First-principles data

## FrRb₄H₅ [Immm]
MVS results
calculated electronic band gap: 3.33 eV

## WPd4 [I4/m], (001) surface, 3.8 Å film
DFT (LDA) results
calculated electronic band gap: 0.00 eV

## ScZr₃In₃ [P6₃/m]
DFT-PBEsol results
calculated electronic band gap: 0.00 eV

## ordered In₀.₂₅Al₀.₇₅As₀.₅P₀.₅ [Pmm2]
DFT-r2SCAN results
calculated electronic band gap: 1.56 eV

## MnNi₃(0001) slab [R-3m], 4.0 Å thick layer
PBEsol+DMFT results
calculated electronic band gap: 0.00 eV
lab value: bulk MnNi3 (ordered fcc, Pm-3m): band gap 0 eV (metallic, no gap)

## IrPt₂, (10-10) thin film, roughly 12 Å in thickness, a {211} face of the cubic parent, outermost platinum substituted with palladium
DFT-PBEsol results
calculated electronic band gap: 0.00 eV

## Rb₂PdH₂(001) slab [I4/mmm], 12.7 Å thick layer
TASK results
remark: doubtful: the result may have an error that comes from the set-up or the analysis
calculated electronic band gap: 1.22 eV

## Ba2AuS2Br [R-3m]
GW (G₀W₀@PBE) results
calculated electronic band gap: 3.76 eV

## In2BiSb [P-4m2]
DFT-r2SCAN results
calculated electronic band gap: 0.00 eV

## ordered PbS₀.₅Se₀.₅ [I4₁/amd]
TASK results
calculated electronic band gap: 1.45 eV
lab value: PbS0.5Se0.5 (alloy, Fm-3m): band gap 0.33 eV (300 K)

## In₄GeS₃(100) slab [I4/mmm], 8.4 Å thick layer
DFT-PBEsol results
calculated electronic band gap: 0.00 eV

## ordered Hf₀.₈Zr₀.₂S₁.₆Te₀.₄ [C2/m], nanosheet, thickness of 2 layers
r²SCAN+D3(BJ) results
calculated electronic band gap: 0.22 eV

## Sr3Al2Ge4 [C2/m], (110) surface, 3.9 Å film
optB88-vdW results
calculated electronic band gap: 0.19 eV

## C15b HfNi₅
HSE12s results
calculated electronic band gap: 0.00 eV

## ScRh₃(311) slab [Pm-3m], 3.5 Å thick layer
DFT-HSE06 results
calculated electronic band gap: 0.00 eV

## KZnSb(11-20) slab [P-6m2], 6.7 Å thick layer
HSEsol results
calculated electronic band gap: 1.25 eV

## LaScSe₂, (11-20) thin film, thickness ≈ 12 Å, indices referred to the ordered cell, Y substituted for the outermost La
DFT-r2SCAN results
calculated electronic band gap: 0.00 eV

## Ru3Pd4 [C2/m]
DFT-HSE06 results
calculated electronic band gap: 0.00 eV

## Na₃BrI₂(100) slab [Immm], 11.0 Å thick layer
HSEsol results
calculated electronic band gap: 4.19 eV

## K₂TlVSe₄ [I-42m]
HSE12 results
calculated electronic band gap: 2.57 eV

## Co₃Ni [Pm-3m]
DFT-HSE06 results
calculated electronic band gap: 0.00 eV

## CoNiSi2 [P21], (001) surface, 13.3 Å film
DFT-r2SCAN results
calculated electronic band gap: 0.00 eV

## TaNiGe(001) slab [Pnma], 7.1 Å thick layer
DFT-PBEsol results
calculated electronic band gap: 0.00 eV

## MoPd₁₂(001) slab [Im-3], 7.3 Å thick layer
DFT-HSE06 results
calculated electronic band gap: 0.00 eV